Task: estimate the PBEsol result for cubic InPd (space group Pm-3m) (+0.75% uniaxial strain along [111]) (remark: without LO-TO splitting).
Answer: highest Γ-point phonon frequency 147 cm⁻¹

Q: What does r2SCAN give for hexagonal diamond Sn (-1.5% biaxial strain in the (0001) plane) (remark: without LO-TO splitting)?
A: The highest Γ-point phonon frequency is 198 cm⁻¹.
In the lab, Sn (β-Sn, I41/amd) shows a highest zone-centre phonon of 126.6 cm⁻¹ (Γ5 mode, zero-pressure value of fit to pressure data, Raman spectroscopy).

Q: What does PET-OMat-S+D3(BJ) (machine-learned potential) give for rhombohedral HfS2 (space group R-3m) (at 1 GPa) (remark: without LO-TO splitting)?
A: The highest Γ-point phonon frequency is 340 cm⁻¹.
Experimentally, HfS2 (1T, P-3m1) at ambient pressure has a highest zone-centre phonon of 337.4 cm⁻¹ (single crystal, 300 K, Raman scattering).

Task: estimate the r2SCAN result for tetragonal CoRuZrSc (space group P4mm) (-1.2% biaxial strain in the (100) plane) (remark: without LO-TO splitting).
Answer: highest Γ-point phonon frequency 318 cm⁻¹

Q: What does PET-OMat-S (machine-learned potential) give for orthorhombic Al4NiPdY2 (space group Amm2) (remark: without LO-TO splitting)?
A: The highest Γ-point phonon frequency is 363 cm⁻¹.

Task: estimate the PET-OMAD-S (machine-learned potential) result for trigonal BiCdCsCl6 (space group P312) (remark: without LO-TO splitting).
Answer: highest Γ-point phonon frequency 244 cm⁻¹

Q: What does HSE06 give for rhombohedral BiZr2NaTe2 (space group R-3m) (at 1.5 GPa) (remark: without LO-TO splitting)?
A: The highest Γ-point phonon frequency is 205 cm⁻¹.

Task: estimate the r2SCAN result for cubic InRh2Cd (space group Fm-3m) (remark: without LO-TO splitting).
Answer: highest Γ-point phonon frequency 189 cm⁻¹

Task: estimate the PBEsol result for tetragonal InWTi2 (space group P4/mmm) (+2% uniaxial strain along [110]) (remark: without LO-TO splitting).
Answer: highest Γ-point phonon frequency 288 cm⁻¹

Q: What does r2SCAN give for trigonal Be3Mg3Se4Te2 (space group P3m1) (remark: without LO-TO splitting)?
A: The highest Γ-point phonon frequency is 540 cm⁻¹.

Task: estimate the PBEsol result for orthorhombic HgZnS2 (space group Pmn2_1) (+0.75% biaxial strain in the (001) plane) (remark: without LO-TO splitting).
Answer: highest Γ-point phonon frequency 319 cm⁻¹

Q: What does PET-OMAD-S (machine-learned potential) give for monoclinic TiB3N4 (space group Pm) (remark: without LO-TO splitting)?
A: The highest Γ-point phonon frequency is 1224 cm⁻¹.

Q: What does PBEsol give for tetragonal Al2Mo3W3 (space group P-4m2) (remark: without LO-TO splitting)?
A: The highest Γ-point phonon frequency is 351 cm⁻¹.

Q: What does rVV10 give for monoclinic Pb2MgI6 (space group C2/m) (-3% uniaxial strain along [010]) (remark: without LO-TO splitting)?
A: The highest Γ-point phonon frequency is 201 cm⁻¹.

Q: What does PET-OMat-S (machine-learned potential) give for orthorhombic GeSi4C (space group Imm2) (on the lattice of SnSi4C) (remark: without LO-TO splitting)?
A: The highest Γ-point phonon frequency is 527 cm⁻¹.

Task: estimate the r2SCAN+D3(BJ) result for tetragonal Hg2BrI (space group P4_2cm) (on the lattice of Au2BrI) (remark: without LO-TO splitting).
Answer: highest Γ-point phonon frequency 154 cm⁻¹